Li₃Ag₃Cl₅Br (No. 156) by r2SCAN (remark: doubtful: it includes the strain energy of another functional's geometry) => ΔH_f -1.3 eV atom⁻¹
Ga₃V₃N₈ (No. 174) by LDA (remark: doubtful: it includes the strain energy of another functional's geometry) => ΔH_f -0.7 eV atom⁻¹
Cs₂LaTa₂O₈ (No. 123) by SevenNet-0 (machine-learned potential) => ΔH_f -2.6 eV atom⁻¹
tricobalt tetrasulfide (Co₃S₄) (No. 227) by PBEsol => ΔH_f -0.6 eV atom⁻¹ [observed: formation enthalpy -0.53 eV/atom (298 K, thermochemical tables)]
Sr₂PH (No. 123) by PET-MAD-S 1.6 (machine-learned potential) => ΔH_f -1.0 eV atom⁻¹
K₃GaO₃ (No. 12) by PBEsol => ΔH_f -1.7 eV atom⁻¹
Au₂Pt (No. 194) by optB88-vdW (remark: doubtful: it includes the strain energy of another functional's geometry) => ΔH_f 0.2 eV atom⁻¹
ordered W₀.₇₅Mo₀.₂₅S₀.₅Se₁.₅ (No. 6) by PET-OMat-S (machine-learned potential) (remark: doubtful: it includes the strain energy of another functional's geometry) => ΔH_f -0.6 eV atom⁻¹
yttrium(III) oxide (Y₂O₃) (No. 167) by RPBE (remark: doubtful: it includes the strain energy of another functional's geometry) => ΔH_f -3.4 eV atom⁻¹ [observed: Y2O3 (Ia-3): formation enthalpy -1905.3 kJ/mol (298 K)]
HfZr₂S₆ (No. 139) by PBE (remark: doubtful: it includes the strain energy of another functional's geometry) => ΔH_f -1.3 eV atom⁻¹
Nb2S5 (C2) by MACE-MPA-0 (machine-learned potential) => ΔH_f -0.7 eV atom⁻¹
GaAl2Bi3 (P3m1) by PBEsol => ΔH_f 0.1 eV atom⁻¹
NaTi₃Se₆ (No. 164) by r2SCAN+rVV10 (remark: doubtful: it includes the strain energy of another functional's geometry) => ΔH_f -1.3 eV atom⁻¹
MnS2 (Pa-3) by rev-vdW-DF2 => ΔH_f -0.7 eV atom⁻¹ [observed: MnS2 (hauerite, Pa-3): formation enthalpy -223.8 kJ/mol, or -0.7732 eV/atom (298 K)]
SiPb (No. 194) by r2SCAN => ΔH_f 0.6 eV atom⁻¹
Sc₅N₄P (No. 87) by PBE => ΔH_f -1.6 eV atom⁻¹